{"formula": "YScInN3", "sg": "P3m1", "xc": "WC", "average electron effective mass [m_e]": 0.47}
{"formula": "CuAu-ordered In0.5Ga0.5P", "case": "(001)-plane biaxial strain: +1.5%", "xc": "LAK", "average volume per atom [Å³/atom]": 24.1}
{"formula": "rock-salt scandium monosulfide", "sg": "Fm-3m, no. 225", "case": "under uniaxial strain of +1.6% in the [001] direction", "xc": "DFT (PBEsol)", "phonon-limited resistivity along the c axis at 300 K [μΩ·cm]": 37.81, "electron-phonon coupling strength λ": 0.887, "electron mean free path at 300 K [nm]": 2.774, "experiment": "unstrained ScS (Fm-3m): resistivity 20 μΩ cm (300 K); unstrained ScS (rocksalt, Fm-3m): electron–phonon coupling constant 0.61 (ceramic, by McMillan's formula, specific heat with McMillan formula)"}
{"formula": "B2NP", "sg": "P3m1", "xc": "DFT (PBEsol)", "frequency of the lowest Γ-point optical mode (negative values denote imaginary frequencies) [1/cm]": 266.1, "mean κ_lat (T = 300 K) [W m⁻¹ K⁻¹]": 53.53, "in-plane (⊥ c) lattice thermal conductivity at 300 K [W m⁻¹ K⁻¹]": 51.62, "lattice contribution to the c-axis thermal conductivity at 300 K [W m⁻¹ K⁻¹]": 57.35, "Tr(κ_L)/3 at 300 K with zero isotopic mass variance [W m⁻¹ K⁻¹]": 55.75}
{"formula": "cubic PtZrGe", "sg": "F-43m, no. 216", "xc": "DFT (PBE)", "calculated direct band gap [eV]": 1.826}
{"formula": "tetragonal titanium diantimonide", "sg": "I4/mcm, no. 140", "case": "(001)-plane biaxial strain: +1%", "xc": "DFT (PBEsol)", "a-axis length [angstrom]": 6.701, "c [angstrom]": 5.667, "volumetric mass density [g/cm3]": 7.605, "average nearest-neighbor distance [angstrom]": 2.876, "distance from antimony to the closest atom in its first coordination shell [angstrom]": 2.897, "d_max from Sb to its first coordination shell [angstrom]": 2.910, "experiment": "unstrained TiSb2 (CuAl2 type, I4/mcm): a = 6.666, c = 5.817 Å"}
{"formula": "monoclinic aluminium niobate", "sg": "C2/c, no. 15", "xc": "DFT (PBEsol)", "bulk modulus B [GPa]": 233}
{"formula": "tetragonal Hg2Ir", "sg": "P4/mmm, no. 123", "xc": "DFT-LDA", "ΔE_f [eV atom⁻¹]": 0.15}
{"formula": "cubic zinc telluride", "case": "(001)-plane biaxial strain: +0.5%", "xc": "DFT (PBEsol)", "hole effective mass (harmonic mean over directions) [m_e]": 0.182, "isotropic shear modulus μ (Hill approximation) [GPa]": 24.11, "modulus of elasticity (Hill average) [GPa]": 62.49, "strain energy per atom [meV atom⁻¹]": 0.064, "Poisson's ratio (Voigt–Reuss–Hill average)": 0.296, "experiment": "unstrained ZnTe (F-43m): hole mass 0.6 m_e (300 K), shear modulus 23.4 GPa, Young's modulus 61.1 GPa, Poisson's ratio 0.3"}
{"formula": "antifluorite potassium sulphide", "xc": "DFT (PBE)", "average volume per atom [Å³/atom]": 34.7, "experiment": "volume 33.65 Å³/atom (diffraction)"}
{"formula": "trigonal NbHf2CN2", "sg": "P3m1, no. 156", "xc": "r2SCAN meta-GGA", "near-Fermi-level density of states (DOS, window half-width ≈ 0.2 eV) [states/eV per atom]": 0.281, "isotropic shear modulus μ (Hill approximation) [GPa]": 182.2, "modulus of elasticity (Hill average) [GPa]": 447.0, "single-crystal elastic constant C11 [GPa]": 507.6, "single-crystal elastic constant C12 [GPa]": 138.2, "single-crystal elastic constant C13 [GPa]": 173.6}
{"formula": "cubic SnAgMg", "sg": "F-43m, no. 216", "xc": "DFT-LDA", "bulk modulus B [GPa]": 72}
{"formula": "rhombohedral In2ScGaN4", "sg": "R3m, no. 160", "xc": "PET-OMat-S+D3(BJ) (machine-learned potential)", "mean κ_lat (T = 300 K) [W m⁻¹ K⁻¹]": 4.067, "in-plane (⊥ c) lattice thermal conductivity at 300 K [W m⁻¹ K⁻¹]": 4.615, "Tr(κ_L)/3 at 300 K with zero isotopic mass variance [W m⁻¹ K⁻¹]": 4.073}
{"formula": "BN", "sg": "F-43m", "case": "-1% biaxial strain in the (001) plane", "xc": "PBEsol on HSE06 bands+SOC", "electron mobility averaged over all directions at 300 K [cm2/V·s]": 1324, "electron mobility at 300 K averaged over directions in the strained plane [cm2/V·s]": 1139, "electron mobility perpendicular to the strained plane at 300 K [cm2/V·s]": 1694, "hole mobility μ_h at 300 K (averaged over directions) [cm2/V·s]": 503.8, "mean mobility of holes parallel to the strained plane at 300 K [cm2/V·s]": 478.0, "mobility of holes along the normal to the strained plane at T = 300 K [cm2/V·s]": 555.4, "experiment": "BN (zincblende, F-43m): electron mobility 200 cm²/(V s) (n-type, highest achieved, donor density 6e16 cm-3); unstrained BN (cubic, F-43m): hole mobility 500 cm²/(V s) (300 K)"}
{"formula": "MgZnTe2", "sg": "R3m", "xc": "DFT (PBEsol)", "average electron effective mass [m_e]": 0.11}
{"formula": "trigonal CdBeSSe", "sg": "P3m1, no. 156", "xc": "PBEsol+D3(BJ)", "θ_D from elastic constants [K]": 288.0}
{"formula": "rhombohedral NaNCO", "sg": "R3m, no. 160", "case": "under 4 GPa", "xc": "r2SCAN meta-GGA", "relative volume variation [%]": -10.33}
{"formula": "tetragonal ordered In0.5Al0.5P", "sg": "P-4m2, no. 115", "xc": "PBE+D3(BJ)", "average electron effective mass [m_e]": 0.31}
{"formula": "tetragonal Al2CuIr", "sg": "P4/mmm, no. 123", "xc": "r2SCAN meta-GGA", "ab-plane ρ × λ [10⁻¹⁶ Ω m²]": 17.29, "ρλ along the c-axis [10⁻¹⁶ Ω m²]": 8.664}
{"formula": "elpasolite cesium silver antimony chloride", "xc": "r2SCAN meta-GGA", "average electron effective mass [m_e]": 0.36}
{"formula": "NaCl-type sodium iodide", "case": "under 1.5 GPa", "xc": "PET-OMAD-S (machine-learned potential)", "remark": "without LO-TO splitting", "highest-frequency Γ mode without LO–TO splitting [1/cm]": 138, "experiment": "NaI (Fm-3m): highest zone-centre phonon 115 cm⁻¹ (film, far-infrared transmission)"}
{"formula": "15R-silicon carbide", "xc": "HSEsol", "calculated bandgap [eV]": 2.84, "experiment": "band gap 3.0 eV (15R, indirect)"}
{"formula": "wurtzite mercuric selenide", "xc": "PET-OMAD-S (machine-learned potential)", "single-crystal elastic constant C44 [GPa]": 11.05, "Poisson's ratio (Voigt–Reuss–Hill average)": 0.382, "polycrystalline P-wave velocity [km/s]": 2.869, "S-wave velocity of the polycrystalline material [km/s]": 1.252, "θ_D from elastic constants [K]": 137.3, "experiment": "HgSe (F-43m): Poisson's ratio 0.361 (isotropic average of measured elastic constants); HgSe (zincblende, F-43m): Debye temperature 151 K (from elastic constants, low-temperature limit)"}
{"formula": "hexagonal close-packed titanium", "case": "(0001)-plane biaxial strain: +0.8%", "xc": "r2SCAN meta-GGA", "near-Fermi-level density of states (DOS, window half-width ≈ 0.2 eV) [states/eV per atom]": 0.908, "mean Fermi velocity ⟨v_F⟩ [10⁵ m/s]": 3.171, "ħω_p (directional average) [eV]": 3.925, "intraband plasma energy for polarisation parallel to the basal plane [eV]": 3.899, "unscreened plasma frequency along c [eV]": 3.976, "(ρλ)_avg over directions [10⁻¹⁶ Ω m²]": 12.03, "experiment": "unstrained Ti (P63/mmc): plasma energy 2.52 eV (Drude fit by eye to infrared optical constants)"}